Simulation summary

Formula  Symmetry  Case  measured  Functional  Remark  Atomic volume [A^3/atom]
cadmium selenide (CdSe)  R3m, #160  -  CdSe (P63mc): volume = 28.05 Å³/atom (diffraction)  r2SCAN  -  29
PtTi4Al5  P4/m, #83  -1.2% uniaxial deformation along [001]  -  EAM (force field)  doubtful: it relaxed to a cell whose proportions differ from the given one's by over 8%  17
fluorite-type nickel disilicide  -  under biaxial strain of -1.5% in the (001) plane  unstrained NiSi2 (Fm-3m): volume = 13.17 Å³/atom (diffraction)  SevenNet-l3i5 (machine-learned potential)  -  13
C4Br4S3  P-1, #2  under biaxial strain of -0.75% in the (010) plane  -  HSE06+D3  -  25